According to r2SCAN, Ca2RhZrO6 [P21/c] (remark: without LO-TO splitting) has a highest optical phonon frequency at Γ of 763 cm^-1. At the r²SCAN+U+rVV10 level, In$_{4}$Ti$_{3}$Br$_{12}$ [Cm, no. 8] (remark: has imaginary modes; without LO-TO splitting) shows a highest optical phonon frequency at Γ of 288 cm^-1. At the r²SCAN+U level, SrCr$_{2}$O$_{4}$ [Pmmn, no. 59] (remark: without LO-TO splitting) shows a highest optical phonon frequency at Γ of 667 cm^-1. At the r2SCAN level, tetragonal tungsten bronze Ba$_{3}$Nb$_{5}$O$_{15}$ (remark: has imaginary modes; without LO-TO splitting) shows a highest optical phonon frequency at Γ of 809 cm^-1. According to r2SCAN, CsCl-type rubidium fluoride (remark: without LO-TO splitting) has a highest optical phonon frequency at Γ of 131 cm^-1. In the lab, RbF (Fm-3m) shows a highest zone-centre phonon of 156 cm⁻¹ (far-infrared reflection). At the r2SCAN level, GdCuS2 [P21/c] (remark: without LO-TO splitting) shows a highest optical phonon frequency at Γ of 317 cm^-1. According to r2SCAN, CsRb2SiF7 [P4/mbm] (remark: without LO-TO splitting) has a highest optical phonon frequency at Γ of 759 cm^-1. At the r2SCAN level, SrCuScSe$_{2}$S [Cmcm, no. 63] (remark: without LO-TO splitting) shows a highest optical phonon frequency at Γ of 272 cm^-1. According to r2SCAN, Rb2CuCl4·2H2O [P42/mnm] (remark: has imaginary modes; without LO-TO splitting) has a highest optical phonon frequency at Γ of 3414 cm^-1. At the r²SCAN+rVV10 level, vanadium pentoxide [C2/m, no. 12] (remark: without LO-TO splitting) shows a highest optical phonon frequency at Γ of 1035 cm^-1. Experiment gives V2O5 (layered V2O5 (PDF 41-1426), Pmmn) a highest zone-centre phonon of 996 cm⁻¹ (powder, operando Raman spectroscopy). At the r2SCAN level, Ba$_{3}$La$_{2}$(CO$_{3}$)$_{5}$F$_{2}$ [C2/m, no. 12] (remark: without LO-TO splitting) shows a highest optical phonon frequency at Γ of 1539 cm^-1. According to r2SCAN, LiN$_{3}$·H$_{2}$O [P6$_{3}$/mcm, no. 193] (remark: has imaginary modes; without LO-TO splitting) has a highest optical phonon frequency at Γ of 3549 cm^-1. At the r²SCAN+rVV10 level, C8H16N2O8S2 [P-1] (remark: without LO-TO splitting) shows a highest optical phonon frequency at Γ of 3390 cm^-1. At the r2SCAN level, CdPt$_{3}$O$_{6}$ [Cmmm, no. 65] (remark: without LO-TO splitting) shows a highest optical phonon frequency at Γ of 690 cm^-1. At the r2SCAN level, Co2NbSn [Fm-3m] (remark: without LO-TO splitting) shows a highest optical phonon frequency at Γ of 205 cm^-1. At the r2SCAN level, RhGeS [P21] (remark: without LO-TO splitting) shows a highest optical phonon frequency at Γ of 398 cm^-1.